Simulation summary

r2SCAN50 run on YSeCl [Pmmn] finished: calculated smallest direct gap = 5.887 eV, median energy of the optical transitions = 10.18 eV
HSE06 run on Pb2HgO2Cl2 [C2/m], +1.2% biaxial strain in the (010) plane finished: calculated smallest direct gap = 3.529 eV, median energy of the optical transitions = 7.387 eV
HSE06 run on K4WO5 [I4] finished: calculated smallest direct gap = 4.780 eV, elastic constant C11 = 32.87 GPa, elastic constant C12 = 25.17 GPa, elastic constant C13 = 22.92 GPa, elastic constant C33 = 39.11 GPa, elastic constant C44 = 21.38 GPa
HISS run on SC16 gallium(III) arsenide, +2% uniaxial strain along [110], other dimensions held finished: calculated smallest direct gap = 0.238 eV, energy relative to the unstrained cell = 3.994 meV/atom, uniaxial stress, positive in tension = 2.983 GPa; vs expt.: unstrained GaAs (F-43m): band gap = 1.42 eV (298 K, direct)
M06-SX run on Sr3PbSn2O9 [P-3m1] finished: calculated smallest direct gap = 2.882 eV
r²SCAN run on CrRuP [Pnma] (remark: doubtful: the gap is so narrow that the bands may be crossed or inverted) finished: calculated smallest direct gap = 0.262 eV
HSE06 run on Ca3YNP2 [Immm], -0.75% uniaxial strain along [001] finished: calculated smallest direct gap = 1.683 eV
DD-r2SCANH run on SrTaSbO6 [P312] finished: calculated smallest direct gap = 6.049 eV
TASK run on Hf2ZrSn2S10 [P-3m1] finished: calculated smallest direct gap = 2.344 eV
r2SCAN+D3(BJ) run on C2H6Br2SSe [P21/c], at 1 GPa finished: calculated smallest direct gap = 2.527 eV
HSE06+D3 run on SO2 (sulphur dioxide) [Aea2], at 1.5 GPa finished: calculated smallest direct gap = 5.032 eV, hole mass (harmonic mean over directions) = 1.675 m_e
HSE06 run on Y2TaNbO8 [P2] finished: calculated smallest direct gap = 5.412 eV, median energy of the optical transitions = 9.985 eV
BEEF-vdW run on InGa7Te2Se6 [P3m1] (remark: doubtful: the gap is so narrow that the bands may be crossed or inverted) finished: calculated smallest direct gap = 0.026 eV
HSE06 run on SiGe3N4O2 [P1], +3% biaxial strain in the (001) plane finished: calculated smallest direct gap = 4.577 eV, mean in-plane stress, positive in tension = 7.359 GPa
r2SCANh run on La2ScInO6 [P21/c] finished: calculated smallest direct gap = 5.190 eV
r²SCAN run on SnPb2TeO4Br2 [Amm2], +2.4% biaxial strain in the (100) plane finished: calculated smallest direct gap = 2.004 eV
HSE12s run on CuNbO3 [P21/c], +2% biaxial strain in the (001) plane, other dimensions held finished: calculated smallest direct gap = 2.281 eV, median energy of the optical transitions = 6.377 eV; vs expt.: unstrained CuNbO3 (C2/m): smallest direct gap = 2.09 eV (powder, diffuse reflectance)
HSE06 run on scheelite-type SrZnF4, +1% biaxial strain in the (100) plane finished: calculated smallest direct gap = 7.546 eV, median energy of the optical transitions = 16.20 eV
DD-r2SCANH run on Bi2S3 [P21/m] finished: calculated smallest direct gap = 1.832 eV; vs expt.: Bi2S3 (Pnma): smallest direct gap = 1.7 eV (electrodeposited film)
DD-RSH-CAM run on Li3NbSeTe3 [R3m] finished: calculated smallest direct gap = 3.381 eV
HSE06+D3 run on CHN5O3 [Cc], -1.6% uniaxial strain along [001] finished: calculated smallest direct gap = 4.873 eV
r²SCAN run on LaLuAl2O6 [R32] finished: calculated smallest direct gap = 5.440 eV
vdW-DF-C09 run on Ba3SrMg2Si4O14 [Cm] finished: calculated smallest direct gap = 4.649 eV
r²SCAN run on LuZrSbO6 [P312] finished: calculated smallest direct gap = 3.755 eV
HSE06 run on α-silver gallium oxide [R-3m], +1.6% uniaxial strain along [0001] finished: calculated smallest direct gap = 3.216 eV, energy relative to the unstrained cell = 3.716 meV/atom, uniaxial stress, positive in tension = 6.264 GPa; vs expt.: unstrained AgGaO2 (β, Pna21): band gap = 2.1 eV
PBEsol run on ordered In0.75Al0.25Sb [Cm] (remark: doubtful: the gap is so narrow that the bands may be crossed or inverted) finished: calculated smallest direct gap = 0.056 eV
HSE06+D3(BJ) run on C10H4N2S2 [P21/c], +2% biaxial strain in the (010) plane finished: calculated smallest direct gap = 2.772 eV, hole mass (harmonic mean over directions) = 2.683 m_e, energy relative to the unstrained cell = 0.471 meV/atom, mean in-plane stress, positive in tension = 0.289 GPa
HSE06+D3(BJ) run on CH3N3O2S [P-1], at 1.5 GPa finished: calculated smallest direct gap = 5.807 eV
PBEsol run on Ag2AlGaO4 [P2/m] finished: calculated smallest direct gap = 1.101 eV
mBJ run on Mg4Zn3O7 [R-3m], -2% biaxial strain in the (0001) plane finished: calculated smallest direct gap = 4.368 eV
DD-r2SCANH run on LuAgS2 [I41md], at 1.5 GPa finished: calculated smallest direct gap = 3.541 eV
revPBE0 run on CdGe2O5 [P-1] finished: calculated smallest direct gap = 4.490 eV